Compound	Space group	System	Functional	Mean atomic volume [A^3/atom]	experiment
HfPtSe₄	P2/m	-	PBE+D3(BJ)	22.4	-
RuO₂	I4₁/amd	-	DFT-PBE	12.4	RuO2 (P42/mnm): volume = 10.45 Å³/atom (diffraction)
Mo₃ReS₅Se₃	P3m1	(0001) in-plane biaxial strain of -0.8%	PBE+D3(BJ)	17.9	-
Ti₄SiC	Imma	-	PET-OMAD-S (machine-learned potential)	15.1	-
Ga₃AlAs₃P	Pm	-	DFT-PBEsol	22.1	-
MnFe₂PdB₂	Cmm2	-	PET-OMat-S (machine-learned potential)	9.9	-
CoAuAs₂S₂	P2₁	(010) in-plane biaxial strain of +1.5%	PET-OMat-S (machine-learned potential)	17.6	-
Cu₂ZnO₄	I4₁/amd	-	revPBE+D3(BJ)	10.9	-
NaMoO₃	Pm-3m	-	DFT-PBEsol	11.5	-
ScBa₂TaO₆	P4/mmm	ordered P4/mmm structure with 67% unlike-atom pairs	DFT-r2SCAN	14.1	-
CoFe	Cmmm	(001) in-plane biaxial strain of -3%	revPBE	11.3	unstrained CoFe (Pm-3m): volume = 11.66 Å³/atom (diffraction)
ScInN₂	R-3m	(10-10) in-plane biaxial strain of +3%	DFT-PBEsol	12.4	-
RuCo2NiSi8	P2/m	-	PET-OMat-S (machine-learned potential)	13.6	-
InGaPAs	P3m1	uniaxial strain ε = +2.25% along [0001]	DFT (LDA)	23.9	-
Sr2TiN2Br2	I4/mmm	at 20 GPa	SevenNet-l3i5+D3(BJ) (machine-learned potential)	16.0	-
B1 GdN	-	P = 8 GPa	DFT-r2SCAN	14.7	GdN (Fm-3m) at ambient pressure: volume = 15.62 Å³/atom (diffraction)
IrCo₃Si₄	R3	(0001) in-plane biaxial strain of -1%	GFN1-xTB (tight binding)	12.2	-
zincblende SnC	-	-	MS2	16.0	-
Mo₂SSe₂Te	P3m1	P = 8 GPa	PBE+D3(BJ)	18.1	-
monoclinic NaOH	-	(010) in-plane biaxial strain of +2.25%	CHGNet 0.3.0 (machine-learned potential)	11.7	unstrained NaOH (P21/m): volume = 10.98 Å³/atom (diffraction)
Fe₂CoCu	P2/m	(001) in-plane biaxial strain of +2.4%	EAM (force field)	12.0	-
W₆Cr₇	R-3m	(0001) in-plane biaxial strain of +1.5%	PET-OMat-S (machine-learned potential)	14.0	-
W₂SeO₉	P4/mmm	P = 4.5 GPa	MACE-MPA-0 (machine-learned potential)	13.6	-
Ni₂GeSi	Pmn2₁	(010) in-plane biaxial strain of -2%	PET-OMat-S (machine-learned potential)	12.6	-
RuNiGaAl	P4mm	(001) in-plane biaxial strain of -1%	DFT-PBEsol	12.5	-
ZnAlC	F-43m	-	r2SCAN+SOC	12.1	-
Ga₂AlP₂As	P3m1	-	GFN1-xTB (tight binding)	22.3	-
Mg₂SiGeO₆	R3	-	rigid-ion Morse (force field)	9.6	-
WVO₄	P2₁/c	(010) in-plane biaxial strain of +1.6%	DFT-PBE	11.2	-
MnFePtPd₉	P3m1	-	PET-OMat-S (machine-learned potential)	15.0	-
Ga₃AlN₃P	P3m1	(0001) in-plane biaxial strain of -0.75%	DFT-PBE	13.5	-
PrFe₉As₄	I4/mcm	-	DFT-PBE	14.0	-